compound  space group  case  experiment  functional  volume [Å³/atom]
Ti4GePN2  P-6m2  -  -  HISS  12.1
Zr$_4$C$_3$N  #221  -  -  DFT-PBEsol  12.5
Ta$_6$WPt  #139  -  -  r2SCAN-L  17.5
Ca$_2$BiInS$_5$  #36  -  -  DFT (r2SCAN)  23.6
MoPt2-type WPt$_2$  -  uniaxially strained by -2.25% along [100]  -  EAM (force field)  16.0
K$_4$SiCN$_4$  #12  -  -  DFT (r2SCAN)  20.0
Co2AlSi2  P-3m1  +1.5% biaxial strain in the (10-10) plane  -  PET-OMat-S (machine-learned potential)  12.7
Sn3SiGe4  Pmm2  -  -  DFT-PBEsol  26.7
ZnO2  Pa-3  -1.5% biaxial strain in the (001) plane  -  SevenNet-l3i5 (machine-learned potential)  10.0
Ti$_4$Pt$_4$SnSi$_3$  #121  -  -  DFT (r2SCAN)  17.5
cinnabar-type mercury oxide  -  biaxially strained by +4.5% in the (11-20) plane  unstrained HgO (Imm2): volume = 16.13 Å³/atom (diffraction)  BLYP+D3(BJ)  18.1
Be3Zn3Se5Te  P3m1  -  -  B3PW91  21.1